CsRbPb2I6 [Pmn21] / HSE06 / theoretical band-gap energy 3.14 eV
SrCO3 [R3m], -1.5% uniaxial strain along [0001] / HSE06 / a-axis lattice constant 5.150 Å / unit cell dimension c 8.488 Å / D$_{calc}$ 3.771 g cm⁻³ / average nearest-neighbor distance ⟨d$_{NN}$⟩ 1.537 Å / shortest bond length from Sr to its first coordination sphere 2.550 Å / d$_{max}$ from Sr to its first coordination shell 2.742 Å [experiment: unstrained SrCO3 (strontianite, Pnma): density 3.72 g/cm³]
Al$_{2}$GaInN$_{4}$ [Amm2] / DD-RSH-CAM / theoretical band-gap energy 3.43 eV
epsilon-Ag$_{3}$Sn, +1.5% uniaxial strain along [010], other dimensions held / r2SCAN / average nearest-neighbor distance ⟨d$_{NN}$⟩ 2.962 Å / shortest bond length from Ag to its first coordination sphere 2.952 Å / d$_{max}$ from Ag to its first coordination shell 3.057 Å
Br$_{4}$Cl$_{2}$HfTl$_{2}$ [C2/m] / PBEsol / formation energy -1.39 eV/atom
Z-phase CrNNb, +1% uniaxial strain along [001] / PBEsol (remark: without LO-TO splitting) / ω$_{max}$(Γ) 578 cm-1
BeZnS2 [Pmc21] / PET-MAD-S 1.6 (machine-learned potential) / average volume per atom 16.9 Å³/atom
Ti$_{2}$W$_{3}$ [R-3m], +3% biaxial strain in the (0001) plane / EAM (force field) (remark: without LO-TO splitting) / ω$_{max}$(Γ) 292 cm-1
Na$_{3}$S$_{3}$SeTa [Cm] / r2SCAN / orientationally averaged electronic relative permittivity ε$_{r}$,∞ 3.360 / mean long-wavelength refractive index 1.833
Cd$_{3}$Te$_{5}$Zn$_{2}$ [Imm2] / PBEsol (remark: without LO-TO splitting) / ω$_{max}$(Γ) 180 cm-1
Ba$_{3}$O$_{6}$Tl$_{2}$ [I4/mmm] / MACE-MPA-0 (machine-learned potential) / formation energy -1.87 eV/atom
HfTaGaC [P-3m1], -1% biaxial strain in the (11-20) plane / r2SCAN+SOC / theoretical band-gap energy 0.00 eV
Co$_{2}$DyTi$_{2}$ [I4/mmm], +1.5% uniaxial strain along [100], other dimensions held / PBEsol / spin polarization ratio near the Fermi energy -63.28 % / largest local spin magnetic moment μ$_{spin}$ 4.777 μ_B / uniaxial stress (+ tensile, − compressive) 2.890 GPa
chalcostibite CuS$_{2}$Sb / LDA / formation energy -0.37 eV/atom [experiment: formation enthalpy -126.9 kJ/mol (powder, 298 K, EMF with a Cu+ solid electrolyte)]
BiCd$_{2}$GaO$_{6}$ [R3], on the lattice of Cd2AlBiO6 / r2SCAN (remark: without LO-TO splitting) / ω$_{max}$(Γ) 689 cm-1
Pb$_{3}$Pt$_{5}$ [Cmmm], on the lattice of Rh5Pb3 / r2SCAN / minimum optical phonon frequency ω$_{min}$ at the Γ point (imaginary modes negative) -40.95 cm-1
Hf6W3PdAu2 [Cmmm] / r2SCAN / N(E) within ~0.4 eV of E$_{F}$ 0.712 states/eV per atom / frequency of the highest optical mode at Γ in the computed cell 169.2 cm-1 / formation energy referenced to the P4/mmm phases of Hf$_{2}$WPd and Hf$_{2}$WAu 4.120 meV/atom
B1 NSc, +1.5% uniaxial strain along [111] / PET-MAD-S 1.6 (machine-learned potential) / average volume per atom 11.3 Å³/atom [experiment: unstrained NSc (Fm-3m): volume 11.46 Å³/atom (diffraction)]
Au$_{3}$PdZr$_{2}$ [P4mm] / PBEsol / N(E) within ~0.2 eV of E$_{F}$ 0.436 states/eV per atom / G$_{VRH}$ 56.99 GPa / E$_{VRH}$ 154.0 GPa / C$_{11}$ 200.7 GPa / C$_{12}$ 171.1 GPa / C$_{13}$ 123.8 GPa
CuMo$_{4}$ [P-1] / PBEsol+DMFT / highest long-lived on-site d-electron moment in the paramagnetic (PM) phase 0.095 μ_B / largest instantaneous d-shell moment m$_{inst}$ 1.758 μ_B / quasiparticle mass renormalization 1.111
CuPt-ordered AsGa$_{2}$P / PET-OMAD-S (machine-learned potential) / G$_{VRH}$ 41.01 GPa / E$_{VRH}$ 103.3 GPa / C$_{11}$ 134.6 GPa / C$_{12}$ 44.85 GPa / C$_{13}$ 35.38 GPa / C$_{33}$ 142.9 GPa
LaYSbO2 [I4mm] / MACE-MPA-0 (machine-learned potential) / B$_{0}$ 75 GPa
Fe2InB2 [Cmmm] / HSE06 (remark: not the ground state; without LO-TO splitting) / ω$_{max}$(Γ) 862 cm-1
AgCuHgSiTe4 [I-4] / HSEsol / average volume per atom 28.7 Å³/atom
In$_{2}$S$_{2}$Se [Cc] / PBEsol (remark: without LO-TO splitting) / ω$_{max}$(Γ) 342 cm-1
HfNbRu$_{3}$Ta [P4mm] / r2SCAN+rVV10 / N(E) within ~0.2 eV of E$_{F}$ 0.774 states/eV per atom
M-O$_{4}$TaY [C2/c], +2% uniaxial strain along [100] / PBEsol / minimum optical phonon frequency ω$_{min}$ at the Γ point (imaginary modes negative) 106.0 cm-1
NaSe$_{3}$Tl [Cm] / PBEsol / average volume per atom 26.0 Å³/atom
AlInMgS$_{2}$Se$_{2}$ [C2] / HSE06 (remark: doubtful: it includes the strain energy of another functional's geometry) / formation energy referenced to the I-4 phases of MgInAlSe$_{4}$ and MgInAlS$_{4}$ 2.875 meV/atom
F$_{3}$Na$_{3}$O$_{3}$W [R3] / PBEsol (remark: without LO-TO splitting) / ω$_{max}$(Γ) 913 cm-1
Sn4MgS5 [R-3m], on the lattice of Pb4MgS5 / r2SCAN / average nearest-neighbor distance ⟨d$_{NN}$⟩ 2.892 Å / average of the 6 shortest interatomic distances from the Sn site 2.958 Å
Cd$_{2}$PbRb$_{2}$S$_{4}$ [C2/m] / HLE17 (remark: doubtful) / directionally averaged hole effective mass (harmonic mean) 1.480 m₀